Calculated properties

We ran PBE on PtPd2NiSi4 (Pm) (+2% uniaxial strain along [100], other dimensions held) and found that its theoretical band-gap energy is 0.00 eV. When MgCd2ZnS4 (Cm) is calculated with optB88-vdW, the CBM effective mass is 0.17 m_0. When CSiO4 (F-43m) is calculated with SevenNet-0+D3(BJ) (machine-learned potential), the average volume per atom is 13.6 A^3/atom. When Sr₂ZrSnO₆ (P4mm) is calculated with PBE, the average volume per atom is 14.2 A^3/atom. When NaLaMoO₅ (P4/nmm) is calculated with AM05 (remark: doubtful: it includes the strain energy of another functional's geometry), the formation energy from the elements is -2.43 eV/atom. We ran PBE on KScO₂ (R-3m) ((0001)-plane biaxial strain: +1.6%) and found that its minimum optical phonon frequency ω_min at the Γ point (imaginary modes negative) is 115.6 cm⁻¹. When Sb₂Se₂Te (R-3m) ((0001)-plane biaxial strain: +1%) is calculated with PBE0@PBE, the theoretical band-gap energy is 0.84 eV. We ran PBE on Fe₂Co₂PtNi₇ (Pmm2) (+4.5% (001) biaxial strain, out-of-plane dimension fixed) and found that its mean distance to the closest neighbouring atom is 2.551 Å, its shortest Co nearest-neighbour distance is 2.526 Å and its longest Co bond length in the first coordination shell is 2.659 Å. When CuBiO₂ (Immm) ((010)-plane biaxial strain: -0.75%) is calculated with r2SCAN, the CBM effective mass is 0.38 m_0. When Mg₂CdZnO₄ (P4/mmm) ((110)-plane biaxial strain: -1%) is calculated with PBEsol, the cell length a is 4.397 Å, the cell length c is 4.358 Å, the theoretical density is 5.723 g cm⁻³, the mean distance to the closest neighbouring atom is 2.179 Å, the shortest Mg nearest-neighbour distance is 2.179 Å and the longest Mg bond length in the first coordination shell is 2.199 Å. When Zr₂SnHfO₈ (I-42m) (cell parameters taken from Zr₂SnGeO₈) is calculated with r2SCAN, the theoretical band-gap energy is 4.53 eV. When Mn₂Sb₂Fe₂O₉ (P2₁/c) is calculated with PBE+U, the cell length a is 5.942 Å, the b is 8.677 Å, the cell length c is 8.294 Å and the lattice angle β of the conventional cell is 90.10 degrees. We ran PW91 on trigonal BaSi₂ ((0001)-plane biaxial strain: -4.5%) and found that its minimum optical phonon frequency ω_min at the Γ point (imaginary modes negative) is 136.2 cm⁻¹. We ran PBE0@PBE on HgGaS₂Cl (P2/m) and found that its theoretical band-gap energy is 2.23 eV. We ran PET-MAD-S 1.6 (machine-learned potential) on Mg3WS6 (Fm-3m) (remark: without LO-TO splitting) and found that its highest Γ-point phonon frequency is 493 cm⁻¹. When Y₂GaAlN₄ (Imma) (Imma atomic arrangement with 46% mixed pairs) is calculated with TPSS (remark: doubtful: it includes the strain energy of another functional's geometry), the ΔE relative to the P2/m configuration is 7.847 meV per atom. We ran PET-MAD-S 1.6 (machine-learned potential) on Cd2V2O7 (C2/m) and found that its average volume per atom is 14.0 A^3/atom. Measurements on Cd2V2O7 (P-1) find a volume of 12.79 Å³/atom (296 K, diffraction). When In₅GaAs₆ (Cm) is calculated with SCAN (remark: doubtful: it includes the strain energy of another functional's geometry), the formation energy from the elements is -0.32 eV/atom. We ran PET-OMAD-S (machine-learned potential) on TaW (Cmmm) (+3% [100] uniaxial strain) and found that its minimum optical phonon frequency ω_min at the Γ point (imaginary modes negative) is 127.5 cm⁻¹. When CdGeN2 (P-6m2) is calculated with rev-vdW-DF2, the formation energy from the elements is 1.03 eV/atom. When TiCo2NiSi2 (Pmn21) is calculated with PBE, the electronic DOS in a window of about ±0.4 eV centered on the Fermi energy is 0.801 states/eV per atom. We ran PBE+U on Cs₃K₃CoO₄ (P6₃mc) and found that its maximum local spin moment is 2.610 Bohr magnetons. We ran PBE on TiSiC₂ (P3m1) ((0001)-plane biaxial strain: +2%) (remark: without LO-TO splitting) and found that its highest Γ-point phonon frequency is 701 cm⁻¹. When litharge (PbO) ((001)-plane biaxial strain: +0.75%) is calculated with rev-vdW-DF2, the minimum optical phonon frequency ω_min at the Γ point (imaginary modes negative) is 81.60 cm⁻¹.